C16H8Br6IS12 (P-1): theory against experiment

Volume
- calculated, r2SCAN+rVV10: 16.88 Å³/atom
- lab: 17.43 Å³/atom (293 K, diffraction)